Computed values

BaPbZr2O6 (P4/mmm) was studied in PET-OMat-S+D3(BJ) (machine-learned potential), where its elastic stiffness coefficient c44 equals 71.94 GPa.

Within DFT (PBE), wurtzite InN (P63mc) (remark: doubtful) is found to have an elastic stiffness coefficient c44 of 45.27 GPa, a ν (Hill average) of 0.313, a Vickers hardness predicted by an empirical model of 7.768 GPa, a polycrystalline longitudinal sound velocity of 5.367 km s⁻¹, a transverse elastic wave velocity in the polycrystal of 2.802 km s⁻¹ and a ΘD (elastic) of 367.9 K. Experiment gives it a Vickers hardness of 11.2 GPa and a Debye temperature of 660 K (wurtzite, calorimetric, calorimetry). Experiment gives InN (P63mc) a C44 of 55 GPa (film, grazing-incidence inelastic x-ray scattering).

ScAlN2 (R-3m) was studied in PET-OMat-S (machine-learned potential), where its elastic stiffness coefficient c44 equals 129.0 GPa, its ν (Hill average) equals 0.233, its polycrystalline longitudinal sound velocity equals 9.860 km s⁻¹, its transverse elastic wave velocity in the polycrystal equals 5.820 km s⁻¹ and its ΘD (elastic) equals 891.4 K.

Ta5Cr5N12 (P321) was studied in MACE-MPA-0 (machine-learned potential), where its elastic stiffness coefficient c44 equals 34.01 GPa, its ν (Hill average) equals 0.328, its polycrystalline longitudinal sound velocity equals 5.132 km s⁻¹, its transverse elastic wave velocity in the polycrystal equals 2.594 km s⁻¹ and its ΘD (elastic) equals 400.6 K.

Co3PdFe2 (P3m1) was studied in MACE-MPA-0 (machine-learned potential), where its elastic stiffness coefficient c44 equals 50.98 GPa, its ν (Hill average) equals 0.342, its polycrystalline longitudinal sound velocity equals 5.371 km s⁻¹, its transverse elastic wave velocity in the polycrystal equals 2.631 km s⁻¹ and its ΘD (elastic) equals 380.7 K.

Within DFT (PBE), Heusler TiAlRu2 is found to have an elastic stiffness coefficient c44 of 94.65 GPa, a ν (Hill average) of 0.307, a polycrystalline longitudinal sound velocity of 6.411 km s⁻¹, a transverse elastic wave velocity in the polycrystal of 3.386 km s⁻¹ and a ΘD (elastic) of 466.5 K.

Within DFT (PBEsol), BiCrO3 (R32) is found to have an elastic stiffness coefficient c44 of 50.74 GPa and a highest spin moment of any atom of 2.385 Bohr magnetons. Experiment gives BiCrO3 (monoclinic distorted perovskite, C2/c) an ordered moment of 2.55 μB (powder, for Cr, neutron diffraction).

Within MACE-MPA-0 (machine-learned potential), MnFeCo6 (P4/mmm) is found to have an elastic stiffness coefficient c44 of 112.5 GPa.

Within MACE-MPA-0 (machine-learned potential), MnFePtCo (P4mm) is found to have an elastic stiffness coefficient c44 of 117.0 GPa.

CoZnTe2 (R-3m) was studied in MACE-MPA-0 (machine-learned potential), where its elastic stiffness coefficient c44 equals 23.32 GPa, its ν (Hill average) equals 0.322, its polycrystalline longitudinal sound velocity equals 3.548 km s⁻¹, its transverse elastic wave velocity in the polycrystal equals 1.819 km s⁻¹ and its ΘD (elastic) equals 219.3 K.

ScY2AlO6 (P-6m2) was studied in MACE-MPA-0 (machine-learned potential), where its elastic stiffness coefficient c44 equals 95.82 GPa, its ν (Hill average) equals 0.309, its polycrystalline longitudinal sound velocity equals 7.323 km s⁻¹, its transverse elastic wave velocity in the polycrystal equals 3.852 km s⁻¹ and its ΘD (elastic) equals 545.6 K.

TiMoN2 (P63/mmc) was studied in PET-OMat-S (machine-learned potential), where its elastic stiffness coefficient c44 equals 214.9 GPa, its ν (Hill average) equals 0.226, its polycrystalline longitudinal sound velocity equals 8.924 km s⁻¹, its transverse elastic wave velocity in the polycrystal equals 5.310 km s⁻¹ and its ΘD (elastic) equals 816.5 K.

Within PET-MAD-S 1.6 (machine-learned potential), TaSiC2 (P63mc) is found to have an elastic stiffness coefficient c44 of 76.81 GPa.

Ti2AgCu (P4mm) was studied in MACE-MPA-0 (machine-learned potential), where its elastic stiffness coefficient c44 equals 76.66 GPa, its ν (Hill average) equals 0.341, its polycrystalline longitudinal sound velocity equals 4.799 km s⁻¹, its transverse elastic wave velocity in the polycrystal equals 2.358 km s⁻¹ and its ΘD (elastic) equals 313.2 K.

ScIn2AlO6 (P-6m2) was studied in MACE-MPA-0 (machine-learned potential), where its elastic stiffness coefficient c44 equals 81.13 GPa, its ν (Hill average) equals 0.311, its polycrystalline longitudinal sound velocity equals 6.834 km s⁻¹, its transverse elastic wave velocity in the polycrystal equals 3.578 km s⁻¹ and its ΘD (elastic) equals 516.6 K.

Within MACE-MPA-0 (machine-learned potential), BaAgAs (P63/mmc) is found to have an elastic stiffness coefficient c44 of 23.91 GPa, a ν (Hill average) of 0.227, a polycrystalline longitudinal sound velocity of 3.544 km s⁻¹, a transverse elastic wave velocity in the polycrystal of 2.106 km s⁻¹ and a ΘD (elastic) of 227.9 K.

PdFe (R-3m) was studied in EAM (force field), where its elastic stiffness coefficient c44 equals 46.00 GPa, its ν (Hill average) equals 0.361, its polycrystalline longitudinal sound velocity equals 4.888 km s⁻¹, its transverse elastic wave velocity in the polycrystal equals 2.282 km s⁻¹ and its ΘD (elastic) equals 323.1 K.

Be3La2P4 (P-6m2) was studied in PET-OMAD-S (machine-learned potential), where its elastic stiffness coefficient c44 equals 28.24 GPa, its ν (Hill average) equals 0.279, its polycrystalline longitudinal sound velocity equals 5.251 km s⁻¹, its transverse elastic wave velocity in the polycrystal equals 2.909 km s⁻¹ and its ΘD (elastic) equals 345.8 K.

HgZn2S3 (P63mc) was studied in MACE-MPA-0 (machine-learned potential), where its elastic stiffness coefficient c44 equals 19.21 GPa.

CdZn5S3Te3 (P3m1) was studied in PET-OMAD-S (machine-learned potential), where its elastic stiffness coefficient c44 equals 18.81 GPa, its ν (Hill average) equals 0.315, its polycrystalline longitudinal sound velocity equals 4.061 km s⁻¹, its transverse elastic wave velocity in the polycrystal equals 2.110 km s⁻¹ and its ΘD (elastic) equals 242.7 K.

Na6AsBi (P-6m2) was studied in DFT (PBE) (remark: doubtful), where its elastic stiffness coefficient c44 equals 7.57 GPa, its ν (Hill average) equals 0.281, its polycrystalline longitudinal sound velocity equals 3.271 km s⁻¹, its transverse elastic wave velocity in the polycrystal equals 1.806 km s⁻¹ and its ΘD (elastic) equals 196.1 K.

Within MACE-MPA-0 (machine-learned potential), YGe2TaO8 (I-4m2) is found to have an elastic stiffness coefficient c44 of 71.51 GPa, a ν (Hill average) of 0.321, a polycrystalline longitudinal sound velocity of 6.848 km s⁻¹, a transverse elastic wave velocity in the polycrystal of 3.517 km s⁻¹ and a ΘD (elastic) of 508.1 K.

β-Sn3N4 was studied in DFT (PBE), where its elastic stiffness coefficient c44 equals 33.44 GPa.

Within DFT (PBE), rock-salt ZnTe (Fm-3m) is found to have an elastic stiffness coefficient c44 of 18.62 GPa, a ν (Hill average) of 0.320, a polycrystalline longitudinal sound velocity of 3.565 km s⁻¹, a transverse elastic wave velocity in the polycrystal of 1.836 km s⁻¹ and a ΘD (elastic) of 211.0 K. Measurements on ZnTe (F-43m) find a Poisson's ratio of 0.3 (isotropic average of measured elastic constants), a longitudinal speed of sound of 3.8 km/s (298 K) and a Debye temperature of 220 K (from elastic constants, from measured elastic constants).